Simulation summary

HfRuPtSi2 (I-4m2) / PET-OMat-S (machine-learned potential) / average volume per atom: 15.7 Å3/atom
alpha-GeTe (R3m) / PET-OMAD-S (machine-learned potential) / average volume per atom: 26.1 Å3/atom; vs experiment: GeTe (Fm-3m): volume 27.27 Å³/atom (diffraction)
β-Sn / GFN1-xTB (tight binding) / average volume per atom: 22.3 Å3/atom; vs experiment: volume 27.05 Å³/atom (diffraction)
half-Heusler ScNiSb / DFT-LDA / average volume per atom: 17.7 Å3/atom
TiW2 (I4/mmm) / DFT (PBEsol) / average volume per atom: 15.6 Å3/atom
B2 YZn / SevenNet-0 (machine-learned potential) / average volume per atom: 23.0 Å3/atom; vs experiment: volume 22.90 Å³/atom (diffraction)
Ta (Im-3m) / DFT (PBE) / average volume per atom: 18.2 Å3/atom; vs experiment: volume 18.06 Å³/atom (diffraction)
TiNbC (P3m1) / r2SCAN meta-GGA / average volume per atom: 13.5 Å3/atom
NbTiMo (I4mm) / r2SCAN meta-GGA / average volume per atom: 16.7 Å3/atom
ordered In0.25Al0.75N (P3m1) / DFT-LDA / average volume per atom: 11.4 Å3/atom
Cs2TeI6 (Fm-3m) / DFT-LDA / average volume per atom: 41.5 Å3/atom
3R-CuAlO2, -0.5% biaxial strain parallel to (0001) / DFT (PBEsol) / average volume per atom: 9.8 Å3/atom; vs experiment: unstrained CuAlO2 (R-3m): volume 10.04 Å³/atom (diffraction)
Cu2Al3 (P-3m1) / DFT-LDA / average volume per atom: 14.0 Å3/atom
W3Mo (P4/mmm) / CHGNet 0.3.0 (machine-learned potential) / average volume per atom: 16.1 Å3/atom
In2GaN3 (I4/mmm) / DFT (PBEsol) / average volume per atom: 11.6 Å3/atom
TaWMo (P3m1) / AM05 / average volume per atom: 16.0 Å3/atom